Task: estimate the HSEsol result for CuO (Cccm).
Answer: calculated band gap 2.39 eV

Q: What does r²SCAN give for MgCrC (Pbcm)?
A: The calculated band gap is 0.00 eV.

Task: estimate the HSE06 result for ThNI (Pnma).
Answer: calculated band gap 3.84 eV

Task: estimate the r²SCAN result for Be2B6O11 (P-1).
Answer: calculated band gap 7.68 eV

Task: estimate the HSE06 result for AgCuAl2S4 (I-4).
Answer: calculated band gap 3.04 eV

Experiment gives Mg0.25Zn0.75S (alloy, P63mc) a band gap of 3.95 eV (film, 300 K, optical transmission).
Q: What does HSE06 give for ordered Mg0.25Zn0.75S (R3m)?
A: The calculated band gap is 3.19 eV.

In the lab, P2O5 (amorphous) shows an optical gap of 8.6 eV (UV absorption edge).
Q: What does DD-RSH-CAM give for P2O5 (C2221)?
A: The calculated band gap is 10.60 eV.

Q: What does DD-r²SCANH give for grossular (Ca3Al2Si3O12)?
A: The calculated band gap is 8.98 eV.

Task: estimate the r²SCAN result for Cu2Al2O5 (C2/m).
Answer: calculated band gap 0.79 eV

Q: What does r²SCAN+U give for Na2WTcO6 (P21/c)?
A: The calculated band gap is 0.23 eV.

Task: estimate the r²SCAN result for Co6B (P63/mmc).
Answer: calculated band gap 0.00 eV

Q: What does r²SCAN+U give for NiSc2O4 (R-3m)?
A: The calculated band gap is 3.46 eV.

Q: What does HSE06 give for BiInO3 (P-1)?
A: The calculated band gap is 3.53 eV.

Q: What does r²SCAN+rVV10 give for MgCN2 (C2/m)?
A: The calculated band gap is 3.66 eV.

Task: estimate the r²SCAN result for CuMoN2 (P63/mmc).
Answer: calculated band gap 0.00 eV

Task: estimate the r²SCAN+rVV10 result for GeS4 (P1) (no spin).
Answer: calculated band gap 2.17 eV

Q: What does r²SCAN+U give for CsCeMnCl7 (P42/mmc)?
A: The calculated band gap is 1.41 eV.

Q: What does r²SCAN+rVV10 give for Y3AlSb4 (P3m1)?
A: The calculated band gap is 0.00 eV.

Q: What does r²SCAN+rVV10 give for FeIn2Se3S (P21/c)?
A: The calculated band gap is 0.19 eV.

Experimentally, SbAsS3 (amorphous) has an optical gap of 1.87 eV (film, 298 K, indirect allowed Tauc fit, after 532 nm laser illumination, optical transmission).
Q: What does r²SCAN give for SbAsS3 (P21/c)?
A: The calculated band gap is 2.19 eV.

Q: What does GW (G₀W₀@r²SCAN) give for Al7O2F17 (C2/c)?
A: The calculated band gap is 9.50 eV.

Task: estimate the r²SCAN result for Mo4Ir5Ge (Amm2).
Answer: calculated band gap 0.00 eV

Q: What does r²SCAN+U give for K3Li2Ti2F11 (Immm)?
A: The calculated band gap is 2.00 eV.

Task: estimate the HSE06 result for Bi4Fe2O9 (P1).
Answer: calculated band gap 2.90 eV